Computed values

Formula  Symmetry  Case  Theory  Remark  Calculated band gap Eg [eV]  measured
HfSi7C8  P3m1, No. 156  -  DFT (PBE)  -  1.0  -
K2HN  R3m, No. 160  -  r²SCAN+rVV10  -  0.9  -
TiNb3N4  P-6m2, No. 187  in the Nb3VN4 lattice  RPBE  -  0.0  -
TiInF4  P-43m, No. 215  -  HSE06 hybrid DFT  -  0.5  -
Sn5Si7  Cm, No. 8  +2% biaxial strain parallel to (001)  DFT (PBEsol)  -  0.0  -
manganese iodide  C2/m, No. 12  -  r²SCAN+rVV10  -  2.2  MnI2 (P-3m1): band gap = 4.4 eV (film, 1 layer, scanning tunnelling microscopy and spectroscopy)
Pd2GeSi  Pmc21  +3% biaxial strain in the (001) plane, other dimensions held  DFT (PBEsol)  -  0.0  -
MnNaH3  Pm-3m, No. 221  +0.75% biaxial strain parallel to (111)  HSE06 hybrid DFT  not the ground state  2.6  -
Pt3SnSe8  -  two-dimensional (2D) nanosheet  WC  -  1.0  -
IrPtO4  P-3m1  -  PBE+D3(BJ)  -  0.0  -
CdTbAs  P-6m2, No. 187  in the TbInAs lattice  DFT (PBEsol)  -  0.0  -
pyrochlore yttrium hafnate  Fd-3m, No. 227  under 16 GPa  DFT (PBE)  -  2.9  -
CuSe  Fm-3m  -  DFT-LDA  -  0.0  -
Sr2OsGeO6  Fm-3m  -  revPBE  -  0.0  -
ordered CdS0.5Se0.5  R-3m, No. 166  under 2 GPa  DFT-LDA  -  0.0  -
In2PAs  P-4m2  at 2 GPa  DFT-LDA  doubtful: the gap is so narrow that the bands may be crossed or inverted  0.1  -
V2Hf3N5  R-3m, No. 166  +1% biaxial strain parallel to (0001)  rev-vdW-DF2  -  0.0  -
4H-silicon carbide  P63mc, No. 186  -0.5% biaxial strain parallel to (10-10)  PBE0@PBE  -  3.8  unstrained SiC (4H, P63mc): band gap = 3.3 eV (approximate)
Pt3TiSSe7  Pm, No. 6  -  r²SCAN+rVV10  doubtful: the gap is so narrow that the bands may be crossed or inverted  0.0  -
ordered W0.5Mo0.5Se2  -  two-dimensional (2D) nanosheet  HSE06@PBE  -  2.0  -
Ga3PAs2  P3m1, No. 156  -0.75% biaxial strain parallel to (0001)  GW (G0W0@PBEsol)  -  1.3  -
NbMoO5  Amm2  at 8 GPa  HSEsol  -  0.0  -
HfZrS4  -  sheet, +2% biaxial strain in its plane  HSE06@PBE  -  2.3  -
MgSc2C2  P-6m2  -0.5% biaxial strain in the (0001) plane  DFT (PBE)  doubtful: the gap is so narrow that the bands may be crossed or inverted  0.1  -